First-principles data

formula; symmetry; method; remark; result; lab value
intermetallic Nb2PtAl; Fm-3m; r2SCAN; -; "largest local moment 0.32 Bohr magnetons; magnetisation μ0M 0.22 T; Fermi-level spin polarization magnitude 14 %; magnetic energy difference ΔE = E_other − EFM (lowest-energy other order) 7 meV per magnetic atom"; -
lithium iron oxide (Li2FeO3); C2/m; r2SCAN; -; "largest local moment 2.93 Bohr magnetons; magnetisation μ0M 0.00 T; magnetic energy difference ΔE = E_other − EFM (lowest-energy other order) -106 meV per magnetic atom"; -
Br4IrO2Os; C2/m; optB86b-vdW; the magnetic order is undecided; "largest local moment 0.13 Bohr magnetons; magnetisation μ0M 0.01 T; magnetic energy difference ΔE = E_other − EFM (lowest-energy other order) 4 meV per magnetic atom"; -
intermetallic Ba2Rh3Pd; R-3m; r2SCAN+rVV10; the magnetic order is undecided; "largest local moment 0.37 Bohr magnetons; magnetisation μ0M 0.10 T; Fermi-level spin polarization magnitude 15 %; magnetic energy difference ΔE = E_other − EFM (lowest-energy other order) 3 meV per magnetic atom"; -
indium chromium oxide (InCrO3); R3c; r2SCAN+U+rVV10; the magnetic order is undecided; "largest local moment 2.45 Bohr magnetons; magnetisation μ0M 0.64 T; magnetic energy difference ΔE = E_other − EFM (lowest-energy other order) 0.0 meV per magnetic atom"; InCrO3 (Pnma): ordered moment = 2.5 μB (for Cr, at 1.5 K, by neutron diffraction, on a polycrystal)
magnesium manganese antimonide (MgMn2Sb2); P-3m1; r2SCAN+rVV10; -; "largest local moment 4.17 Bohr magnetons; magnetisation μ0M 0.00 T; magnetic energy difference ΔE = E_other − EFM (lowest-energy other order) -244 meV per magnetic atom"; -
calcium scandium germanide (CaScGe); P4/nmm; r2SCAN+rVV10; -; "largest local moment 0.46 Bohr magnetons; magnetisation μ0M 0.16 T; Fermi-level spin polarization magnitude 98 %; magnetic energy difference ΔE = E_other − EFM (lowest-energy other order) 5 meV per magnetic atom"; -
MgMn2H; I-4m2; r2SCAN; -; "largest local moment 3.16 Bohr magnetons; magnetisation μ0M 1.63 T; Fermi-level spin polarization magnitude 26 %; magnetic energy difference ΔE = E_other − EFM (lowest-energy other order) 12 meV per magnetic atom"; -
iron iridium nitride (Fe3IrN); Pm-3m; PBE; -; "largest local moment 2.19 Bohr magnetons; magnetisation μ0M 1.63 T; Fermi-level spin polarization magnitude 26 %; magnetic energy difference ΔE = E_other − EFM (lowest-energy other order) 10 meV per magnetic atom"; -
Cl2Cr2SSe; Pmm2; r2SCAN+rVV10; the magnetic order is undecided; "largest local moment 2.82 Bohr magnetons; magnetisation μ0M 0.56 T; magnetic energy difference ΔE = E_other − EFM (lowest-energy other order) 0.0 meV per magnetic atom"; -
barium magnesium nickel hydride (BaMg2NiH8); R-3m; r2SCAN+rVV10; -; "largest local moment 0.91 Bohr magnetons; magnetisation μ0M 0.00 T; magnetic energy difference ΔE = E_other − EFM (lowest-energy other order) -118.2 meV per magnetic atom"; -
NaLa2FeO6; R-3; r2SCAN+U; -; "largest local moment 2.68 Bohr magnetons; magnetisation μ0M 0.00 T; magnetic energy difference ΔE = E_other − EFM (lowest-energy other order) -4 meV per magnetic atom"; -
copper(II) gallate; Cmmm; r2SCAN; the magnetic order is undecided; "largest local moment 0.67 Bohr magnetons; magnetisation μ0M 0.18 T; Fermi-level spin polarization magnitude 86 %; magnetic energy difference ΔE = E_other − EFM (lowest-energy other order) 4 meV per magnetic atom"; -
Sc4Pt3; P4/mmm; r2SCAN; the magnetic order is undecided; "largest local moment 0.07 Bohr magnetons; magnetisation μ0M 0.04 T; Fermi-level spin polarization magnitude 9 %; magnetic energy difference ΔE = E_other − EFM (lowest-energy other order) 1 meV per magnetic atom"; -
zirconium iron phosphide (Zr2Fe12P7); P-6; r2SCAN; the magnetic order is undecided; "largest local moment 2.36 Bohr magnetons; magnetisation μ0M 0.00 T; Fermi-level spin polarization magnitude 0.0 %; magnetic energy difference ΔE = E_other − EFM (lowest-energy other order) -64 meV per magnetic atom"; -
Mo2S3; P21/m; r2SCAN+rVV10; the magnetic order is undecided; "largest local moment 0.10 Bohr magnetons; magnetisation μ0M 0.02 T; Fermi-level spin polarization magnitude 31 %; magnetic energy difference ΔE = E_other − EFM (lowest-energy other order) 3 meV per magnetic atom"; -
intermetallic RhIrSn; Pnma; r2SCAN; the magnetic order is undecided; "largest local moment 0.08 Bohr magnetons; magnetisation μ0M 0.02 T; Fermi-level spin polarization magnitude 10 %; magnetic energy difference ΔE = E_other − EFM (lowest-energy other order) 1 meV per magnetic atom"; -
intermetallic LaPuZn2; P4/mmm; r2SCAN; -; "largest local moment 5.20 Bohr magnetons; magnetisation μ0M 0.00 T; Fermi-level spin polarization magnitude 0.0 %; magnetic energy difference ΔE = E_other − EFM (lowest-energy other order) -14.2 meV per magnetic atom"; -
Hf2NCl2; R-3m; r2SCAN+rVV10; -; "largest local moment 0.12 Bohr magnetons; magnetisation μ0M 0.13 T; Fermi-level spin polarization magnitude 24 %"; -
LiZr2Te3; R3m; r2SCAN; the magnetic order is undecided; "largest local moment 0.13 Bohr magnetons; magnetisation μ0M 0.02 T; Fermi-level spin polarization magnitude 35 %; magnetic energy difference ΔE = E_other − EFM (lowest-energy other order) 2.8 meV per magnetic atom"; -
vanadium nickel phosphide (VNiP); P-62m; r2SCAN; -; "largest local moment 1.29 Bohr magnetons; magnetisation μ0M 0.53 T; Fermi-level spin polarization magnitude 30 %; magnetic energy difference ΔE = E_other − EFM (lowest-energy other order) 11 meV per magnetic atom"; -
anatase IrO2; I41/amd; r2SCAN; -; "largest local moment 0.08 Bohr magnetons; magnetisation μ0M 0.06 T; Fermi-level spin polarization magnitude 21 %"; -
HfTiV2Ga2; Amm2; r2SCAN; -; "largest local moment 0.28 Bohr magnetons; magnetisation μ0M 0.02 T; Fermi-level spin polarization magnitude 5 %; magnetic energy difference ΔE = E_other − EFM (lowest-energy other order) 1 meV per magnetic atom"; -
intermetallic YbBi2; I4/mmm; r2SCAN+rVV10; the magnetic order is undecided; "largest local moment 0.12 Bohr magnetons; magnetisation μ0M 0.00 T; Fermi-level spin polarization magnitude 0.0 %; magnetic energy difference ΔE = E_other − EFM (lowest-energy other order) -1 meV per magnetic atom"; -